DFT results

- Tl2SnF6 (space group P-3m1): PBE computed smallest direct gap 4.42 eV
- CuH2MnNi6 (space group #225): r2SCAN maximum magnetic moment on an individual atom 3.73 μB, magnetic polarization J 0.79 T, spin polarization ratio at the Fermi energy (absolute value) 59 %, magnetic energy difference ΔE = E_other − EFM (lowest-energy other order) 165 meV per magnetic atom
- AgAuS (space group #91), (110) slab: the study of adsorption in BEEF-vdW (on RPBE's structures) BEEF-vdW ensemble standard deviation of the CO adsorption energy 0.17 eV
- Li2CaGeO4 (space group Pc): r2SCAN cell volume per atom 12 Å^3/atom; vs experimental value: Li2CaGeO4 (I-42m): volume 10.89 Å³/atom (diffraction)
- SrMo2O7 (space group C2): r2SCAN rigidity modulus 10.1 GPa, E-modulus 27 GPa
- Mn2Ti (space group #227), no spin: r2SCAN heat of formation 0.0 eV atom⁻¹; vs experimental value: Mn2Ti (P63/mmc): formation enthalpy -86.75 kJ/mol (298 K, drop calorimetry)
- Ag2GdHg4 (space group #139): r2SCAN heat of formation -0.2 eV atom⁻¹
- orthorhombic Cl2Pb: G0W0 with the Bethe-Salpeter equation (from r2SCAN) (remark: estimated for the indirect exciton, with the direct one at 5.30 eV) computed optical band gap (G0W0-BSE) 5.19 eV; vs experimental value: band gap 4.88 eV (orthorhombic, 298 K)
- As3Cu2KLa2 (space group #160): r2SCAN net magnetic moment μ 0.0 Bohr magnetons per atom
- Fe2NiPd (space group #47): r2SCAN maximum magnetic moment on an individual atom 3.08 μB, magnetic polarization J 1.64 T, spin polarization ratio at the Fermi energy (absolute value) 54 %, magnetic energy difference ΔE = E_other − EFM (lowest-energy other order) 40.3 meV per magnetic atom
- AuGd2 (space group #62): r2SCAN mass density 10.42 g/cc, cohesive energy Ec 4.43 eV atom⁻¹, DOS at the Fermi level 0.66 per eV per atom
- As4Mn5Na2 (space group #166): r2SCAN cell volume per atom 20 Å^3/atom
- NiFeO(AsO4) (space group C2/c): PBE+U heat of formation -1.5 eV atom⁻¹
- Sb4Si3S12 (space group R3): r2SCAN computed smallest direct gap 2.37 eV
- Ba2O7P2 (space group #12): PBE net magnetic moment μ 0.0 Bohr magnetons per atom
- O6RbSbTe (space group #74): r2SCAN heat of formation -1.5 eV atom⁻¹
- Cu2NiO3 (space group #12): r2SCAN heat of formation -0.8 eV atom⁻¹
- DyLiS2 (space group #166): r2SCAN mass density 4.73 g/cc, energy above the convex hull of competing phases 29 meV atom⁻¹
- CoFe2Se4 (space group #63): r2SCAN maximum magnetic moment on an individual atom 3.37 μB, magnetic polarization J 0.00 T, magnetic energy difference ΔE = E_other − EFM (lowest-energy other order) -353 meV per magnetic atom
- Cd2CuMn3O8 (space group #2): r2SCAN cell volume per atom 12 Å^3/atom
- NaBeN (space group Cmce): the RPA on formation and cohesion (on PBEsol's orbitals) ΔEf^RPA -0.70 eV atom⁻¹, E_coh (RPA) 3.71 eV atom⁻¹
- CaRu2Si (space group #166): r2SCAN mass density 6.69 g/cc, cohesive energy Ec 5.18 eV atom⁻¹, DOS at the Fermi level 0.75 per eV per atom
- KLi4Br5 (space group Cmc21): r2SCAN+rVV10 computed energy gap 5.1 eV
- HNiO5PTl2 (space group #4): r2SCAN mass density 6.23 g/cc, energy above the convex hull of competing phases 78 meV atom⁻¹, cohesive energy Ec 4.38 eV atom⁻¹